Calculated properties

GGA-PBEsol gives zinc-blende Si0.5Ge0.5 [F-43m, #216] ((001) plane strained biaxially by -1.6%) a density of 3.977 g/cm³, a mean distance to the nearest neighbour of 2.391 Å, a shortest distance from Si to its first shell of neighbours of 2.391 Å, a longest distance from Si to its first shell of neighbours of 2.391 Å and a strain normal to the (001) plane of 1.236 %.
SCAN gives InP (P = 4 GPa) a mean electron effective mass of 0.09 m_e. Experiment gives InP (F-43m) at ambient pressure an electron mass of 0.077 m_e (at Γ).
PET-OMAD-S (machine-learned potential) predicts that half-Heusler TiCoSb has a longitudinal speed of sound in a polycrystal of 5.658 km/s, a transverse speed of sound in a polycrystal of 3.053 km/s and an elastic Debye temperature of 399.2 K. As measured, TiCoSb (F-43m) has a longitudinal speed of sound of 5.691 km/s (half-Heusler, ceramic), a transverse speed of sound of 3.23 km/s (half-Heusler, ceramic) and a Debye temperature of 417 K (half-Heusler, from elastic constants, sound velocity measurement).
GGA-PBEsol gives Cs2PbCl6 [Fm-3m] (+2.4% biaxial strain in the (001) plane) a lowest optical phonon at the zone centre (negative if imaginary) of 30.75 cm⁻¹.
GGA-PBEsol gives ordered Cd0.5Zn0.5Se [P-4m2, #115] (P = 2 GPa) a lowest optical phonon at the zone centre (negative if imaginary) of 46.71 cm⁻¹, a mean lattice thermal conductivity at 300 K of 6.388 W/(m K), a lattice thermal conductivity across the c axis at 300 K of 6.550 W/(m K), a lattice thermal conductivity along the c axis at 300 K of 6.064 W/(m K) and a mean lattice thermal conductivity at 300 K with a single isotope of each element of 6.529 W/(m K).
GGA-PBEsol predicts that half-Heusler MgCuSn has a calculated band gap of 0.00 eV.
GGA-PBE gives NaCl-type LaSe a bulk modulus of 73 GPa. Experimentally, it has a bulk modulus of 74 GPa.
GGA-PBEsol gives rock-salt CaSe [Fm-3m, #225] a hole mass (harmonic mean over directions) of 0.377 m_e, a shear modulus (Hill average) of 34.63 GPa, a Young's modulus (Hill average) of 85.02 GPa, an elastic constant C11 of 118.4 GPa and an elastic constant C12 of 18.84 GPa.
GGA-PBEsol gives CdSb2O6 [P-31m, #162] a volume of 12.9 Å³/atom.
GGA-PBEsol gives RuRhAl2 [P4/mmm] a phonon-limited resistivity at 300 K of 4.7 μΩ cm.
GGA-PBEsol predicts that YPt2 [Fd-3m] has a volume of 18.3 Å³/atom. When it is measured, the volume is 18.22 Å³/atom (diffraction).
PET-OMAD-S (machine-learned potential) predicts that marcasite-type FeP2 has a volume of 12.3 Å³/atom.
GGA-PBEsol predicts that strontiofluorite (SrF2) ((110) plane strained biaxially by +1.5%) has a lowest optical phonon at the zone centre (negative if imaginary) of 196.9 cm⁻¹, a mean lattice thermal conductivity at 300 K of 6.743 W/(m K) and a mean lattice thermal conductivity at 300 K with a single isotope of each element of 6.751 W/(m K). Measurements on unstrained SrF2 (cubic, Fm-3m) find a thermal conductivity of 8.3 W/(m K) (single crystal, 300 K).
GGA-PBEsol predicts that AgSn3 [P-3m1, #164] has a density of states within about 0.2 eV of the Fermi level of 0.494 states/eV per atom, a mean Fermi velocity of 9.250 10⁵ m/s, a Drude plasma energy (mean over directions) of 8.106 eV, a Drude plasma energy (in the basal plane) of 8.839 eV, a Drude plasma energy (along c) of 6.394 eV and a resistivity times mean free path, ρλ (mean over directions) of 8.850 10⁻¹⁶ Ω m².
PBE+D3(BJ) predicts that ordered AlP0.5Sb0.5 [P3m1, #156] has a volume of 24.3 Å³/atom.
GGA-PBEsol gives TiMoN2 [Imm2, #44] (-2.4% equibiaxial strain in (001), other strain components zero) an energy relative to the unstrained cell of 34.05 meV/atom and a mean in-plane stress, positive in tension of -24.50 GPa.